Computed values

Q: What does PBEsol give for cooperite (platinum(II) sulfide) (-0.5% [100] uniaxial strain)?
A: The volume per atom is 18.2 Å^3/atom.
Experimentally, unstrained PtS (P42/mmc) has a volume of 18.36 Å³/atom (diffraction).

Task: estimate the PBEsol result for Ba2H2AtCl in P4mm (remark: doubtful: the cell and its end members may not have kept one structure).
Answer: mixing energy relative to BaHAt and BaHCl in the P4/nmm structure 30.33 meV/atom